Compound, Symmetry, System, Functional, Remark, Result, lab value
BN, P-6m2, "sheet, 3 layers", HSE06@PBE, -, calculated band gap 5.73 eV, "BN (P-6m2): optical gap 5.83 eV (film, 1 layer, UV-vis absorption)"
ordered Ga₀.₇₅In₀.₂₅Sb, No. 8, -, GGA-PBE, -, calculated gap between filled and empty levels 0.000 eV, -
t-HfO₂(100) slab, -, slab thickness = 8.9 Å, HSE03, -, calculated smallest direct gap 4.454 eV, bulk HfO2 (phase not stated): smallest direct gap 5.9 eV
ordered Cd₀.₅Zn₀.₅Se(112̄0) slab, No. 156, slab thickness = 12.4 Å, GGA-PBEsol, -, electron affinity 4.25 eV, -
cuprite-type Ag₂O, -, "P_O defect, sublattice concentration 1/8", PW91, doubtful: it includes the strain energy of another functional's geometry, substitution energy 1.25 eV, -
ReNCl4, I4, "neutral Cl-on-N antisite, 24-atom cell", rev-vdW-DF2, "doubtful: the moment doesn't fit the electron count, so bands are partly filled on this k-mesh", net spin moment of the cell 1.675 μB; largest spin moment on one atom 0.523 μB, -
ZrSSe, No. 186, -, PBE+D3(BJ), doubtful, density of states within about 0.2 eV of the Fermi level 0.175 states/eV per atom, -
AlCu(110) slab, No. 123, slab thickness = 11.8 Å, DFT-LDA, -, density of states within about 0.2 eV of the Fermi level 0.340 states/eV per atom, -